Simulation summary

HSE06 gives trigonal Li3BiO3 (P-3) a computed least direct gap of 4.64 eV, a density of 4.14 g/cm³ and an energy above competing phases of 46 meV/atom.
r2SCAN+rVV10 gives rhombohedral LiSmSe2 (R-3m) (remark: 4f levels left out) a computed least direct gap of 2.75 eV.
r2SCAN+rVV10 gives tetragonal H2O (I4_1/amd) a computed least direct gap of 6.44 eV. Measurements on H2O (ice, P63/mmc) find an optical gap of 7.4 eV (ultraviolet absorption edge).
HSE06 gives CuBS2 (P3m1) a computed least direct gap of 1.33 eV. Experimentally, CuBS2 (I-42d) has a band gap of 3.61 eV (powder, UV-Vis diffuse reflectance).
HSE06 predicts that monoclinic KGaB2O5 (C2) has a computed least direct gap of 6.29 eV, a density of 2.70 g/cm³ and an energy above competing phases of 18 meV/atom.
HSE06 predicts that tetragonal CdInGaTe4 (I-4) has a computed least direct gap of 1.80 eV, a density of 5.58 g/cm³ and an energy above competing phases of -1 meV/atom.
HSEsol gives monoclinic Cu2SnBr6 (C2/m) a computed least direct gap of 1.75 eV, a computed band gap with spin-orbit coupling of 1.68 eV, a density of 4.39 g/cm³ and an energy above competing phases of 33 meV/atom.
HSE06 gives Ra2ThSbO6 (R-3) a computed least direct gap of 3.00 eV.
r2SCAN+rVV10 gives triclinic Fe5Cl14 (P-1) a computed least direct gap of 0.38 eV.
HSE06 predicts that orthorhombic TlCuHfSe3 (Cmcm) has a computed least direct gap of 1.27 eV.
HSE06 gives Cs3LuO3 (C2/m) a computed least direct gap of 3.79 eV.
HSE06 predicts that tetragonal GeSi2O6 (I-42d) has a computed least direct gap of 7.03 eV.
r2SCANh gives NaCuCo2O4 (P-3m1) a computed least direct gap of 2.86 eV and a density of 5.89 g/cm³.
r2SCAN predicts that hexagonal KZnP (P-6m2) has a computed least direct gap of 1.32 eV.
HSE06 predicts that orthorhombic Na2ZrSnS4 (Cmmm) has a computed least direct gap of 1.23 eV.
HSE06 predicts that marcasite-type FeSe2 (Pnnm) has a computed least direct gap of 2.20 eV.
HSE06 gives tetragonal Ag2MgSnS4 (P-42m) a computed least direct gap of 1.60 eV.
HSE06 predicts that rhombohedral NaOCN (R3m) has a computed least direct gap of 6.17 eV.
r2SCAN+rVV10 gives cubic ordered Ba1.5Ca0.5AuBi (Pn-3m) (NSP calculation) a computed least direct gap of 0.33 eV.
HSE06 predicts that YTiTaO6 (P-31c) has a computed least direct gap of 5.18 eV, a density of 6.17 g/cm³ and an energy above competing phases of 23 meV/atom.
HSE06 predicts that CuAsSe (Pnma) has a computed least direct gap of 0.25 eV.
HSE06 predicts that orthorhombic AlOCl (Pmmn) has a computed least direct gap of 7.45 eV.
HSE06 gives tetragonal ZnAl2S4 (I-4) a computed least direct gap of 4.29 eV.
r2SCAN+rVV10 predicts that Ti2SBr4 (Cm) has a computed least direct gap of 0.46 eV.